## Cu16Ta3Nb12WO48 (P2)
r2SCAN results
mean atomic volume: 13.7 Å³/atom

## Fe-Ga compound Fe3Ga2 (C2/m)
r2SCAN results
mean atomic volume: 12.7 Å³/atom

## Mn2RuIr3 (P4/mmm)
r2SCAN results
mean atomic volume: 13.7 Å³/atom

## NiPt3 (P-3m1)
r2SCAN results
mean atomic volume: 14.4 Å³/atom

## KTi18Ga6C9O6 (P-31m)
r2SCAN results
mean atomic volume: 13.4 Å³/atom

## copper iron sulfide CuFeS2 (Pmc2_1)
r2SCAN results
mean atomic volume: 18.0 Å³/atom
observed: CuFeS2 (I-42d): volume 18.22 Å³/atom (diffraction)

## Sc2W3O12 (Ia-3d)
r2SCAN results
mean atomic volume: 16.8 Å³/atom
observed: Sc2W3O12 (Pbcn): volume 18.16 Å³/atom (300 K, diffraction)

## actinium palladium silicide AcPd5Si (P4/mmm)
r2SCAN results
mean atomic volume: 17.8 Å³/atom

## defect chalcopyrite HgIn2Se4
r2SCAN+rVV10 results
mean atomic volume: 28.6 Å³/atom
observed: volume 28.00 Å³/atom (diffraction)

## Y-Ni compound Y3Ni8 (Im-3m)
r2SCAN results
mean atomic volume: 15.0 Å³/atom

## tantalum sulfide Ta2S3 (P-62m)
r2SCAN results
mean atomic volume: 17.8 Å³/atom

## WMoGa2B2 (Pmmn)
revTPSS results
mean atomic volume: 11.5 Å³/atom

## Be3ReO3N2H (Pm)
r2SCAN+rVV10 results
mean atomic volume: 7.7 Å³/atom

## PrClF2 (P2_1/m)
r2SCAN+rVV10 results
mean atomic volume: 17.8 Å³/atom

## rutile (TiO2)
r2SCAN results
mean atomic volume: 10.4 Å³/atom
observed: volume 10.39 Å³/atom (diffraction)

## sodium lithium tin oxide Na3LiSn2O6 (C2/m)
r2SCAN results
mean atomic volume: 11.5 Å³/atom

## lithium molybdenum sulfide Li2Mo3S4 (P1)
r2SCAN results
mean atomic volume: 16.5 Å³/atom

## GaSbSe (Pbam)
r2SCAN+D4 results
mean atomic volume: 27.9 Å³/atom

## Na2SeS4 (P2_1/c)
HSE06+D3 results
mean atomic volume: 22.1 Å³/atom

## Pd-Pt-Au compound Pd2Pt4Au3 (C2/m)
r2SCAN results
mean atomic volume: 15.9 Å³/atom

## RbBa7Lu4Bi4O24 (P-43m)
r2SCAN results
mean atomic volume: 15.5 Å³/atom

## NaSr4GdYAl(BO3)6 (P1)
r2SCAN results
mean atomic volume: 11.8 Å³/atom

## calcium niobium carbide Ca5Nb35C39 (P4/m)
LDA results
mean atomic volume: 11.2 Å³/atom

## Sc-Ti-Ni compound ScTi3Ni12 (P-6m2)
r2SCAN results
mean atomic volume: 11.6 Å³/atom

## lutetium hafnium oxide Lu2Hf2O7 (C2/m)
HSE06 results
mean atomic volume: 12.3 Å³/atom

## Heusler Fe2MnSi
r2SCAN results
mean atomic volume: 10.8 Å³/atom
observed: volume 10.92 Å³/atom (diffraction)

## bismuth hafnium tin oxide Bi2Hf35Sn11O96 (P2)
r2SCAN results
mean atomic volume: 12.3 Å³/atom

## KSr4P2I3 (P-3m1)
r2SCAN results
mean atomic volume: 36.3 Å³/atom

## Pb2TeO6 (P312)
r2SCAN results
mean atomic volume: 15.4 Å³/atom

## Ag8Mn7PoF48 (P1)
r2SCAN results
mean atomic volume: 13.1 Å³/atom

## manganese titanium nitride Mn4TiN5 (I4/mmm)
r2SCAN results
mean atomic volume: 9.3 Å³/atom

## PbCeSi2O8 (I-4m2)
r2SCAN results
mean atomic volume: 12.3 Å³/atom